DFT results

[PET-OMat-S (machine-learned potential)] ordered Na0.5Rb0.5SnI3 (P4/mmm) (remark: without LO-TO splitting): top zone-centre optical mode = 112 1/cm
[GFN1-xTB (tight binding)] PdNi3Si4 (Pm) (remark: doubtful: it relaxed to a cell whose proportions differ from the given one's by over 8%; without LO-TO splitting): top zone-centre optical mode = 322 1/cm
[EAM (force field)] tetrataenite (NiFe), P = 6 GPa (remark: without LO-TO splitting): top zone-centre optical mode = 543 1/cm
[optB86b-vdW] B1 PbS, biaxial ε∥ = +0.75%, (001) plane (remark: without LO-TO splitting): top zone-centre optical mode = 74 1/cm [lab value: unstrained PbS (Fm-3m): highest zone-centre phonon = 65 cm⁻¹ (at 300 K)]